Computed values

At the GGA-PBEsol level, rock-salt SrO in #225 shows an average volume per atom of 16.9 A^3/atom. Experimentally, SrO (Fm-3m) has a volume of 17.01 Å³/atom (diffraction).
According to LAK, MoNa₃O₄Cl in #129 has an average volume per atom of 16.0 A^3/atom. Experimentally, it has a volume of 16.66 Å³/atom (296 K, diffraction).
At the HSE06+D3 level, Bi₂Cs₃I₆Cl₃ in #164 shows a formation energy of -1.27 eV atom⁻¹.
According to r2SCAN0, ZnBaOS in #63 has a formation energy of -2.12 eV atom⁻¹.
At the r2SCAN0 level, CsCl-type CsI in #221 shows a single-crystal elastic constant C33 of 24.0 GPa, a single-crystal elastic constant C44 of 6.3 GPa and a single-crystal elastic constant C66 of 6.3 GPa. Experiment gives CsI (Pm-3m) a C44 of 6.31 GPa.
At the r2SCANh level, Al₂Ca₃Si₃O₁₂ in #230 shows an effective isotropic shear modulus μ of 111 GPa, a polycrystalline elastic modulus E of 275 GPa, an aggregate Poisson's ratio of 0.238, a single-crystal elastic constant C11 of 333 GPa, a single-crystal elastic constant C12 of 95.5 GPa and a single-crystal elastic constant C13 of 95.5 GPa. Experiment gives Al2Ca3Si3O12 (Ia-3d) a shear modulus of 104 GPa (garnet, 298 K), a Poisson's ratio of 0.234 (295 K, Voigt-Reuss-Hill average of measured elastic constants), a C11 of 321.7 GPa (grossular, garnet, single crystal, 298 K, 99 mol% grossular) and a C12 of 91.2 GPa (grossular, garnet, single crystal, 298 K, 99 mol% grossular).
At the revTPSS level, TbRbSe₂ in #166 shows an average volume per atom of 30.8 A^3/atom. Measurements on TbRbSe2 (R-3m) find a volume of 30.37 Å³/atom (153 K, diffraction).
According to r2SCAN+D3, AlOCl in #59 has an a of 3.139 Å, a unit-cell parameter b of 3.611 Å and a unit-cell edge length c of 7.795 Å. As measured, it has a = 3.61, b = 3.62, c = 7.67 Å (diffraction, on the paper's own axes).